{"formula": "W2IrNi", "sg": "Pmm2", "case": "-3% uniaxial strain along [100]", "xc": "BEEF-vdW", "density of states within about 0.2 eV of the Fermi level [states/eV per atom]": 0.689, "mean Fermi velocity [10⁵ m/s]": 4.099, "energy relative to the unstrained cell [meV/atom]": 19.85, "uniaxial stress, positive in tension [GPa]": -15.11}
{"formula": "Ba₂Cd₂Au₄ZnCu", "sg": "C222", "case": "lattice parameters set to Ba₂Cd₂Au₄ZnAg values", "xc": "DFT (r2SCAN)", "lowest optical phonon at the zone centre (negative if imaginary) [cm⁻¹]": 15.04}
{"formula": "PbZrO₃", "sg": "P2₁/m", "xc": "DFT-PBEsol", "volume [Å³/atom]": 13.7, "lab value": "PbZrO3 (Pbam): volume = 14.25 Å³/atom (300 K, diffraction)"}
{"formula": "Ba₃SiO", "sg": "Imma", "xc": "DFT (r2SCAN)", "remark": "doubtful: the gap is so narrow that the bands may be inverted", "hole mass (harmonic mean over directions) [m_e]": 0.210}
{"formula": "LaYGaIn", "sg": "F4̄3m", "xc": "PBEsol+SOC", "volume [Å³/atom]": 25.7}
{"formula": "Al₃P₂As", "sg": "P4̄m2", "case": "at 4 GPa", "xc": "DFT (r2SCAN)", "volume [Å³/atom]": 20.4}
{"formula": "Cs2SiCl4Br2", "sg": "I4/mmm", "xc": "DFT-PBEsol", "remark": "without LO-TO splitting", "highest zone-center phonon frequency [cm-1]": 412}
{"formula": "Mg2CdZnO4", "sg": "P-4m2", "xc": "DFT-PBEsol", "bulk modulus [GPa]": 123}
{"formula": "VWRhPt", "sg": "Pmmm", "xc": "BEEF-vdW", "density of states within about 0.2 eV of the Fermi level [states/eV per atom]": 0.601, "mean Fermi velocity [10⁵ m/s]": 5.383}
{"formula": "BeO", "sg": "P42/mnm", "xc": "r2SCAN+rVV10", "volume [Å³/atom]": 7.1, "lab value": "volume = 6.97 Å³/atom (diffraction)"}
{"formula": "Y3NiIn2Al3", "sg": "P-62m", "xc": "r2SCAN+rVV10", "volume [Å³/atom]": 21.2}
{"formula": "Au₂PtIn", "sg": "I4/mmm", "xc": "SCAN", "density of states within about 0.2 eV of the Fermi level [states/eV per atom]": 0.351, "mean Fermi velocity [10⁵ m/s]": 9.486}
{"formula": "Mg₂YPd₂", "sg": "I4/mmm", "xc": "PET-OMat-S (machine-learned potential)", "bulk modulus [GPa]": 75}
{"formula": "Heusler Co₂MnGa", "sg": "Fm3̄m", "case": "+1.6% uniaxial strain parallel to [110]", "xc": "optB86b-vdW", "density of states within about 0.2 eV of the Fermi level [states/eV per atom]": 0.595, "mean Fermi velocity [10⁵ m/s]": 1.832, "spin polarisation near the Fermi level [%]": 72.17, "largest spin moment on one atom [μB]": 2.694, "lab value": "unstrained Co2MnGa (L21, Fm-3m): ordered moment = 3 μB (for Mn)"}
{"formula": "Y₃IrNi₂Al₃", "sg": "P6̄2m", "xc": "hybrid DFT (HSE06)", "density of states within about 0.2 eV of the Fermi level [states/eV per atom]": 0.575}
{"formula": "SnBi₄Se₇", "sg": "P3̄m1", "xc": "rVV10", "bulk modulus [GPa]": 40}
{"formula": "KPt₂As₂", "sg": "I4/mmm", "xc": "PET-OMat-S (machine-learned potential)", "lowest optical phonon at the zone centre (negative if imaginary) [cm⁻¹]": -57.90}
{"formula": "AlPSiS", "sg": "P3m1", "xc": "r2SCAN+D3(BJ)", "remark": "without LO-TO splitting", "highest zone-center phonon frequency [cm-1]": 535}
{"formula": "HfSi2GeO8", "sg": "Cmm2", "xc": "DFT (LDA)", "mean electron effective mass [m_e]": 0.47}
{"formula": "LiHgBr3", "sg": "C2/m", "case": "+1% biaxial strain in the (001) plane", "xc": "HSE06+D3(BJ)", "computed band gap [eV]": 3.02}
{"formula": "LiAu₅Al", "sg": "P4/mmm", "xc": "OFR2", "formation energy [eV/atom]": -0.33}
{"formula": "In2O3", "sg": "Pbcn", "case": "-3% biaxial strain in the (010) plane", "xc": "DFT (r2SCAN)", "volume [Å³/atom]": 11.9, "lab value": "unstrained In2O3 (R-3c): volume = 12.61 Å³/atom (diffraction)"}
{"formula": "NaCl-type YSe", "xc": "r2SCAN+SOC", "density of states within about 0.4 eV of the Fermi level [states/eV per atom]": 0.466}
{"formula": "ZrAl2Ga", "sg": "P4/mmm", "xc": "BEEF-vdW", "density of states within about 0.2 eV of the Fermi level [states/eV per atom]": 0.456, "mean Fermi velocity [10⁵ m/s]": 7.184}